Calculated properties

Within r2SCAN, La₂Ni₄ZnGa₃ (P4̄m2) (+2.4% strain along the [110] axis, no transverse cell relaxation) is found to have a density of states N(E) averaged over approximately EF ± 0.2 eV of 0.780 states/eV per atom and a uniaxial stress σ (positive in tension) of 2.465 GPa.
Mg₄NiRhRu₂Sb₄ (I222) was studied in HSE06, where its calculated band gap equals 0.00 eV.
Within r2SCAN, HfTi₂PdNi₃As₄ (Pm) is found to have an a-axis length of 6.317 Å, a length of lattice vector b of 3.748 Å, a c-axis length of 7.220 Å, a ρ of 8.318 g cm⁻³, an average nearest-neighbor distance ⟨dNN⟩ of 2.433 Å and a lattice angle β of the conventional cell of 90.35 degrees.
Zr₂V₄TaMoGe₄ (I4mm) (keeping the Zr₂Ti₄TaMoGe₄ lattice) was studied in HSE06, where its density of states N(E) averaged over approximately EF ± 0.4 eV equals 0.361 states/eV per atom.
Within PET-OMAD-S (machine-learned potential), BeZnGe2N4 (I-4) is found to have a mean atomic volume of 10.2 Å^3/atom.
RhNiCu2Al4 (Immm) was studied in HSE06, where its density of states N(E) averaged over approximately EF ± 0.4 eV equals 0.235 states/eV per atom.
Ba₂AuCuP₂ (P6̄m2) (6 GPa) was studied in PBEsol, where its mean atomic volume equals 22.0 Å^3/atom.
HfPd₇ (Fm3̄m) (6 GPa) was studied in HSEsol, where its density of states N(E) averaged over approximately EF ± 0.2 eV equals 0.367 states/eV per atom.
AlCu₆ (C2/m) was studied in PBEsol, where its density of states N(E) averaged over approximately EF ± 0.2 eV equals 0.304 states/eV per atom.
In experiments on unstrained NpGa3 (Pm-3m), the ordered moment is 1.5 μB (for Np, Mössbauer spectroscopy). Within HSE06, NpGa₃ (P4/mmm) (ε_[110] = +0.75%, uniaxial) (remark: not the ground state) is found to have a density of states N(E) averaged over approximately EF ± 0.4 eV of 0.335 states/eV per atom and a maximum site-projected spin moment of 3.525 μB.
Hf₃VCo₄ (P4/mmm) ((001) plane strained biaxially by -2%) was studied in HISS, where its density of states N(E) averaged over approximately EF ± 0.2 eV equals 0.231 states/eV per atom, its spin polarisation in the vicinity of the Fermi level equals 63.32 % and its maximum site-projected spin moment equals 1.701 μB.
Within HSE06, K₅PtCuO₂ (P4/mmm) (keeping the K₅PtAuO₂ lattice) is found to have a calculated minimum direct band gap of 0.868 eV.
AgC4N3 (Ima2) (at 4 GPa) was studied in rev-vdW-DF2 (remark: doubtful), where its electron effective mass equals 2.63 m_e.
cubic GaN (ε_[110] = -1.6%, uniaxial) was studied in GFN1-xTB (tight binding), where its strain energy equals 1.522 meV/atom and its uniaxial stress σ (positive in tension) equals -2.357 GPa.
Fe₃Co₂Ni₇ (C2) ((001) plane strained biaxially by -1%) was studied in mBEEF, where its density of states N(E) averaged over approximately EF ± 0.4 eV equals 0.516 states/eV per atom, its spin polarisation in the vicinity of the Fermi level equals -47.26 % and its maximum site-projected spin moment equals 3.042 μB.
Within rMS-RPBEl, Fe3CoPtNi7 (Pmmm) (+1% biaxial strain in the (001) plane) is found to have a density of states N(E) averaged over approximately EF ± 0.4 eV of 0.635 states/eV per atom, a spin polarisation in the vicinity of the Fermi level of -50.53 % and a maximum site-projected spin moment of 3.046 μB.